Computed values

Crystal & System & Theory & Remark & Result & experimental value \\
\hline
fluorite CoSi2(110) with one adsorbed F atom per cell & 120 Å² surface cell & r2SCAN meta-GGA & the bare face reconstructs in this cell & mean Si-F bond length between added atoms and the substrate 1.62 Å & - \\
MgCu2-type Al₂Lu & - & r2SCAN meta-GGA & - & lattice constant a 7.704 Å & a = 7.744 Å (powder XRD) \\
β-ZrF4(100) & reaction Zr* + 4 F* + 3 CF3COOH(g) → Zr vacancy + ZrF(CF3COO)3(g) + 3 HF(g) at a top Zr atom (originally bonded to 6 F), 1.54 nm² cell & rev-vdW-DF2//r²SCAN+rVV10 & r2SCAN+rVV10 missed its lab check on which materials etch & overall reaction energy per atom removed 3.31 eV & - \\
bare Ru(0001) versus methylated amorphous SiO₂ (a model of SiOCH), with 2.8 Si-CH₃ and 1.4 OH per nm² & initial uptake of tricarbonyl(trimethylenemethane)ruthenium after the inhibitor benzaldehyde (100 Pa; a full layer wherever it stays), precursor at 10 Pa & transition-state theory on optB88-vdW//r²SCAN+rVV10 (no better than guessing on published processes) & r2SCAN+rVV10 missed its lab check on sticking probabilities; first steps on ideal surfaces, not a film's selectivity; one patch of a glass that a learned potential made; the limits are for a further step that takes 1 s or no time; the slab may have a lower form; this approach missed its lab check on selectivity; uptake on Ru(0001) may be too high; uptake on SiOCH is rough & lower limit of log10 of the uptake rate on Ru(0001) over that on SiOCH (250 °C) -6.0; lower limit of log10 of the uptake rate on Ru(0001) over that on SiOCH (350 °C) -5.1; upper limit of log10 of the uptake rate on Ru(0001) over that on SiOCH (250 °C) -4.3; upper limit of log10 of the uptake rate on Ru(0001) over that on SiOCH (350 °C) -1.6 & - \\